rock-salt HfN (Fm-3m) / GGA-PBEsol / bulk modulus K: 293 GPa; vs experiment: bulk modulus = 306 GPa (rock salt, from single-crystal elastic constants)
SrBiO2Br (Cmcm) / GGA-PBEsol / bulk modulus K: 43 GPa
Ca2ZrRuO6 (C2/m) / SevenNet-0 (machine-learned potential) / bulk modulus K: 155 GPa
SiSSe (P3m1) / MACE-MPA-0+D3(BJ) (machine-learned potential) / bulk modulus K: 48 GPa
Mg2SeTe (Pmn21) / SevenNet-0 (machine-learned potential) / bulk modulus K: 38 GPa
PVO4 (I41/a) / PET-OMAD-S (machine-learned potential) / bulk modulus K: 201 GPa
β-HgS (F-43m) / LDA / bulk modulus K: 65 GPa; vs experiment: HgS (cinnabar, P3121): bulk modulus = 19.4 GPa (powder, compressibility data)
ScZn2Te3F (P-6m2) / PET-MAD-S 1.6 (machine-learned potential) / bulk modulus K: 68 GPa
B6Al2P7As (P3m1) / PET-OMAD-S (machine-learned potential) / bulk modulus K: 126 GPa
In3P2As (P3m1) / GGA-PBEsol / bulk modulus K: 63 GPa
YGa2 (P6/mmm) / GGA-PBEsol / bulk modulus K: 81 GPa
GaAl2As3 (I-4m2) / GFN1-xTB (tight binding) / bulk modulus K: 63 GPa